First-principles data

PET-OMat-S (machine-learned potential) gives CdNiPt₂ (C2/m) a compression modulus of 173 GPa.
DFT (PBEsol) gives GeSi₅N₈ (I4̄) a calculated maximum bandgap in the neighbourhood of the Fermi energy of 3.557 eV and a calculated E_gap (HOMO-LUMO) of 3.557 eV.
PET-MAD-S 1.6 (machine-learned potential) predicts that alpha-As₂Te₃ (C2/m) has a cell volume per atom of 31.2 Å^3/atom. When it is measured, the volume is 28.45 Å³/atom (diffraction).
DFT (PBE) gives sulfur replacing arsenic in CuPt-ordered Ga₂AsSb (1/7 substitution) (remark: doubtful) a density of states within about 0.4 eV of the Fermi energy of 0.117 states/eV per atom.
DFT (PBEsol) gives CdSrF₄ (P4/mmm) a calculated density of 5.269 g/cc, an average nearest-neighbor distance ⟨dNN⟩ of 2.390 Å, an average distance d_avg from Cd to the 8 nearest atoms of 2.376 Å and an average distance d_avg from Sr to the 8 nearest atoms of 2.461 Å.
DFT-LDA predicts that a (112̄0)-oriented slab of WHfC (roughly 8 Å in thickness, outermost Hf sites occupied by Ta) has a density of states within about 0.2 eV of the Fermi energy of 0.598 states/eV per atom.
PET-OMat-S (machine-learned potential) gives Mg₂Ca₂LiB₃N₆ (Fmmm) (remark: doubtful: the cell and its end members may not have kept one structure) an alloy formation enthalpy from the Im3̄m parent compounds LiCa₄B₃N₆ and LiMg₄B₃N₆ of -8.326 meV per atom.
DFT (PBEsol) predicts that gallium replacing aluminum in fluorite-type Al₂Pt (Fm3̄m) (1/16 substitution) has an a-axis length of 5.897 Å, an average nearest-neighbor distance at the 4-coordinate dopant site of 2.568 Å and a relative change in volume per atom of 0.044 %.
DFT-LDA predicts that nickel replacing gallium in Ga₃AlP₄ (P4̄3m) (1/12 substitution) (remark: doubtful: the moment doesn't fit the electron count, so bands are partly filled on this k-mesh) has a total spin magnetic moment of the cell of 1.889 μB and a largest local magnetic moment (spin contribution) of 0.674 μB.
r2SCAN meta-GGA predicts that As substituting for Sn in alpha-Sn (Fd-3m) (1 in 32) has an a-axis length of 6.560 Å and an average nearest-neighbor distance at the 4-coordinate dopant site of 2.755 Å.
rev-vdW-DF2 predicts that the (100) surface of YPt2Si2 (P4/nmm) (8.4 Å film) has a work function of 4.54 eV.
DFT-LDA predicts that Pb₂SnSi (P3m1) has a ΔEf of 0.34 eV/atom.